Calculated properties

v2-sregTM predicts that Mo1 Ru1 in Pm-3m (remark: doubtful) has a net spin moment of 0.49 Bohr magnetons per atom.

DFT-r2SCAN gives anti-ThCr2Si2-type Gd2BiO2 ((001) biaxial strain, ε = +1%) a calculated energy band gap of 0.00 eV.

PET-OMAD-S (machine-learned potential) predicts that Sn1 Sr1 Zn1 in P63/mmc has a Hill-averaged shear modulus G_H of 30.74 GPa, a Young's modulus (Voigt–Reuss–Hill average) of 73.72 GPa, a C11 of 111.1 GPa, a C12 of 21.37 GPa, a C13 of 24.98 GPa and a C33 of 40.98 GPa.

In the lab, GeO2 (P42/mnm) shows a volume of 9.20 Å³/atom (diffraction). DFT-r2SCAN predicts that α-PbO2-type germania has a V/N of 9.1 A^3/atom.

HISS gives Nb1 Rh3 in Pm-3m ((111) biaxial strain, ε = -1%) a minimum optical phonon frequency ω_min at the Γ point (imaginary modes negative) of 153.8 cm^-1.

DFT-r2SCAN predicts that TaZnGaAl in I-4m2 has a formation energy of -0.17 eV per atom.

DFT-r2SCAN predicts that ordered Hf0.75Ti0.25C in Pmmm has a B_0 of 252 GPa.

As measured, unstrained NiSi (Pnma) has a volume of 12.15 Å³/atom (diffraction). DFT (LDA) predicts that MnP-type nickel monosilicide ((100) biaxial strain, ε = +1%) has a V/N of 11.7 A^3/atom.